DFT results

bcc thallium by r²SCAN => atomic volume 30 Å3/atom [measured: volume = 29.25 Å³/atom (diffraction)]
alpha-PbF2 (space group Pnma) by GGA-PBEsol => εs 38 [measured: PbF2 (cubic, Fm-3m): static permittivity = 29.3 (temperature doubtful, printed as about 20 K)]
trigonal Hg4SSe2Te (space group P3m1) by GGA-PBEsol => E_f -0.2 eV per atom
Ta2GeC (space group P3m1) by r2SCAN+SOC => atomic volume 17 Å3/atom
hexagonal zinc sulfide, biaxially strained by -0.8% in the (0001) plane by revPBE => calculated minimum direct band gap 2.392 eV [measured: unstrained ZnS (2H, P63mc): band gap = 3.91 eV (2 K, gap at Gamma)]
AgCuAl2 (space group Imm2) by r²SCAN => mean density of states in a window of roughly ±0.2 eV centred on EF 0.231 states/eV per atom, average electron speed at the Fermi level 9.337 10⁵ m/s
tetragonal ordered Ga0.8Al0.2As (space group I-4) by HSE06@PBE => calculated minimum direct band gap 1.541 eV [measured: Ga0.8Al0.2As (alloy, F-43m): band gap = 1.76 eV (film, low temperature, -400 mV bias, photocurrent onset)]
rhombohedral NbRu (space group R-3m) by SevenNet-0 (machine-learned potential) => atomic volume 16 Å3/atom [measured: NbRu (P4/mmm): volume = 15.21 Å³/atom (diffraction)]
trigonal antimony triiodide, biaxially strained by +2% in the (0001) plane by PBE+D3(BJ) => total energy per atom referenced to zero strain 2.792 meV atom⁻¹, average in-plane stress (tensile positive) 0.548 GPa
cubic CsBr (cesium bromide) (space group Pm-3m), cell parameters taken from TlBr by GW (G0W0 from PBE) => calculated minimum direct band gap 6.283 eV [measured: unstrained CsBr (CsCl type, Pm-3m): band gap = 7.3 eV (mostly low-temperature values)]
rhombohedral ScFeO3 (space group R3m) by MACE-MPA-0 (machine-learned potential) => atomic volume 13 Å3/atom
monoclinic Cd4SSeTe2 (space group Pm), P = 0.5 GPa by GGA-PBE => maximum distance from Cd to its first-shell neighbors 2.853 angstrom, volumetric strain -1.180 %
gray selenium, (0001) in-plane biaxial strain of +1%, no out-of-plane cell relaxation by PBE+D3(BJ) (remark: doubtful: it relaxed to a cell whose proportions differ from the given one's by over 8%) => total energy per atom referenced to zero strain 0.524 meV atom⁻¹, average in-plane stress (tensile positive) 0.419 GPa
rhombohedral GeSi6C7 (space group R3m), +1% axial strain along [11-20] at fixed cross-section by GFN1-xTB (tight binding) (remark: doubtful) => average electron effective mass 0.52 m₀
hexagonal ordered Na0.5Li0.5Te (space group P6_3/mmc), biaxially strained by +0.75% in the (0001) plane by GGA-PBEsol (remark: doubtful) => mean density of states in a window of roughly ±0.2 eV centred on EF 0.055 states/eV per atom
tetragonal RhAuPb4 (space group I422), biaxially strained by +2% in the (001) plane by SCAN => mean density of states in a window of roughly ±0.2 eV centred on EF 0.566 states/eV per atom
CoCu (space group P3m1), -0.75% biaxial strain in the (0001) plane by optB88-vdW => magnetic moment per atom 0.8 μB/atom
orthorhombic Ni2CuSn (space group Amm2), P = 6 GPa by r²SCAN => mean density of states in a window of roughly ±0.2 eV centred on EF 0.555 states/eV per atom
rhombohedral ordered Ge1.5Si1.5N4 (space group R3) by GGA-PBE => εs 11
tetragonal La2CdSiO6 (space group P4/mmm), cell parameters taken from La2NiSiO6 by GGA-PBEsol (remark: doubtful) => mean density of states in a window of roughly ±0.2 eV centred on EF 0.108 states/eV per atom
Mg8S7Se (space group P3m1) by HSE06@PBE => calculated minimum direct band gap 3.527 eV
orthorhombic Mn2SnS4 (space group Cmmm), biaxially strained by +2.4% in the (001) plane by GGA-PBEsol => calculated band gap Eg 0.0 eV
Y2Sc5N7 (space group R-3m), +1% biaxial strain in the (0001) plane by PET-MAD-S 1.6 (machine-learned potential) => atomic volume 12 Å3/atom
trigonal Ti2CN (space group P-3m1), +2.25% [0001] uniaxial strain by GGA-PBEsol => mean density of states in a window of roughly ±0.2 eV centred on EF 0.410 states/eV per atom, average electron speed at the Fermi level 3.768 10⁵ m/s